DFT results

According to rev-vdW-DF2, A15 V3Si has an energy of formation of -0.45 eV/atom. Measurements on it find a formation enthalpy of -186 kJ/mol, or -0.481 eV per atom. According to RPBE//rev-vdW-DF2, Co2Al5 (P63/mmc) has an energy of formation of -0.43 eV/atom. In the lab, it shows a formation enthalpy of -70 kcal/mol (298 K). At the RPBE//rev-vdW-DF2 level, ε-HfH2 (#139) (remark: not checked against measurements) shows an energy of formation of -0.37 eV/atom. As measured, HfH2 (I4/mmm) has a formation enthalpy of -133 kJ/mol (298 K). At the rev-vdW-DF2 level, V6C5 (#151) (remark: not checked against measurements) shows an energy of formation of -0.63 eV/atom.